According to r²SCAN, TaNb2N3 (P-62m) has a bulk modulus B of 303 GPa.
At the r²SCAN level, BeZr2SiTe2 (P-4m2) shows a ρ of 5.76 g cm⁻³, an energy above the convex hull of competing phases of 353 meV per atom, a cohesive energy E_c of 4.64 eV per atom and a total density of states (TDOS) at E_F of 0.32 per eV per atom.
According to r²SCAN, Na5Cu3Ti4O12 (C2/m, no. 12) has a mean atomic volume of 11.3 Å³ per atom.
At the r2SCAN+rVV10 level, Th4O7 (Fd-3m, no. 227) shows a calculated bandgap of 0.00 eV.
According to a learned potential, on a structure that the potential relaxed and DFT didn't, Sr8Sn7TeO24 (P-1) has a volume of the MLFF-optimized structure without DFT optimization of 13.20 Å³ per atom, an energy of formation ΔE_f from a machine-learned interatomic potential at the geometry optimized with that potential rather than DFT of -2.515 eV per atom and a MLP-predicted formation energy with respect to competing phases for a structure relaxed by the MLP only, without DFT of 42 meV per atom.
At the r2SCAN+rVV10 level, 1T-NiTe2 (P-3m1, no. 164) shows an enthalpy of formation of -0.24 eV per atom. As measured, it has a formation enthalpy of -21 kcal/mol (298 K).
According to r2SCAN+U, GdFeO3-type YTiO3 has a mean atomic volume of 11.6 Å³ per atom. Measurements on it find a volume of 11.55 Å³/atom (293 K, diffraction).
According to r2SCAN+D4, Li2H3IO6 (Cm, no. 8) has a bulk modulus B of 54 GPa.
At the r²SCAN level, Y32ON31 (Pm-3m, no. 221) (spin polarization neglected) shows an enthalpy of formation of -2.01 eV per atom.
At the r²SCAN level, MgSiTeO6 (P312) shows a ρ of 4.96 g cm⁻³, an energy above the convex hull of competing phases of 52 meV per atom and a cohesive energy E_c of 4.99 eV per atom.
According to DD-RSH-CAM, Ca6Dy4As6S3 (C2/m, no. 12) (remark: 4f levels left out) has a calculated bandgap of 0.77 eV.
At the r²SCAN level, Ta2NbC3 (Immm, no. 71) shows a bulk modulus B of 330 GPa.
At the r²SCAN level, FeSn2 (I4/mcm) shows a mean atomic volume of 19.2 Å³ per atom. Measurements on it find a volume of 18.92 Å³/atom (295 K, diffraction).
At the r2SCAN+rVV10, against HSE06's band edges level, Pd on Ag's site in α-AgSbS2 (C2/c) shows a donor level below the CBM of 1.04 eV, an acceptor energy level E_A measured from the top of the valence band of 1.22 eV, a min(E_T − E_V, E_C − E_T) for the deepest defect level of 0.95 eV, a peak position of the acceptor luminescence band of 0.57 eV and a classical capture barrier height in the configuration coordinate diagram of 0.18 eV.
According to HSE, IrTaO4 (P2_1/c, no. 14) has a magnetic moment per atom of 0.00 μB/atom.
According to r2SCAN+U+rVV10, CsMoTcO7 (Cmc2_1, no. 36) has a magnetic moment per atom of 0.00 μB/atom.
According to GGA-PBEsol, CaEr3Co7Si7 (P4/nmm) has an enthalpy of formation of -0.85 eV per atom.
At the r²SCAN level, Ti5S4 (I4/m) shows a mean atomic volume of 16.4 Å³ per atom.
At the HSEsol level, HgAl2O4 (Fd-3m, no. 227) shows an enthalpy of formation of -2.34 eV per atom.
At the r2SCANh level, Ga32As7P24N (P-43m, no. 215) shows a calculated bandgap of 1.65 eV.
At the r2SCAN+rVV10 level, Ca3SnS4 (I4132) shows a magnetic moment per atom of 0.00 μB/atom.
At the r²SCAN level, GaTh2GeTe2 (Immm, no. 71) shows a ρ of 8.67 g cm⁻³, an energy above the convex hull of competing phases of 53 meV per atom, a cohesive energy E_c of 4.92 eV per atom and a total density of states (TDOS) at E_F of 0.39 per eV per atom.
According to HSE, ZnGe2I6 (Cm, no. 8) has a calculated bandgap of 2.75 eV.
According to GGA-PBEsol, Na5Ca7Co4N12 (Pm, no. 6) (remark: the magnetic order is undecided) has a magnetic moment per atom of 0.02 μB/atom.